Formula & Space group & System & Method & Result & experiment \\
\hline
SrSnP & P4/nmm & (100) surface, 4.3 Å film & PBEsol & density of states N(E) averaged over approximately EF ± 0.2 eV 0.363 states/eV per atom & - \\
In2SeS & P3m1 & sheet, 2 layers & PBE+D4 & ionization energy 5.75 eV & - \\
WSTe & - & sheet & HSE06@PBE & computed band gap 1.78 eV & - \\
LaC2 & - & (001) film, approximately 13 Å thick & PBEsol & density of states N(E) averaged over approximately EF ± 0.2 eV 0.330 states/eV per atom & - \\
Si3Ge2Sn & Imm2 & - & PET-MAD-S 1.6 (machine-learned potential) & elastic-constant Debye temperature TD 362.9 K & - \\
Mg2TiSiO6 & R3 & In substituting for Si (In_{Si}), site fraction 1/4 & vdW-DF-C09 & computed max. energy gap near EF 3.220 eV; computed energy gap between occupied and unoccupied states 0.000 eV & - \\
stishovite (SiO2) & P4_2/mnm & (110)-oriented surface, film 8.9 angstroms in thickness & r2SCAN & EA 3.70 eV & SiO2 (amorphous): electron affinity = 0.9 eV (298 K) \\
AlBN2 & Pmc21 & - & HSE06+D3(BJ) & computed max. energy gap near EF 5.411 eV; computed energy gap between occupied and unoccupied states 5.411 eV & - \\
MoPt2-type WPt2 & - & Nb substituting for W (Nb_{W}), site fraction 1/9 & PBEsol & density of states N(E) averaged over approximately EF ± 0.4 eV 0.509 states/eV per atom & - \\
PbCdI4 & P2/m & sheet, thickness of 2 layers & MS2 & EA 3.83 eV & - \\
Ge2N2O (110) & Imm2 & film 8.8 angstroms in thickness & HSE06@PBE & EA 4.82 eV & - \\
YSc3B8 & P6/mmm & - & r2SCAN & formation energy from the elements -0.81 eV per atom & - \\
wurtzite InSb (11-20) & P6_3mc & film 7.0 angstroms in thickness & SevenNet-0 (machine-learned potential) & surface energy 0.29 J m⁻² & - \\
SnO2 & I-42d & (110) surface, 6.2 Å film & PBE & surface energy 0.45 J m⁻² & - \\
omega-phase Zr & - & - & rVV10 & density of states N(E) averaged over approximately EF ± 0.2 eV 1.015 states/eV per atom; average band velocity magnitude at EF 3.242 10⁵ m/s & - \\
CuInS2 & Ama2 & - & PBEsol & mean atomic volume 20.8 A^3/atom & CuInS2 (I-42d): volume = 21.22 Å³/atom (diffraction) \\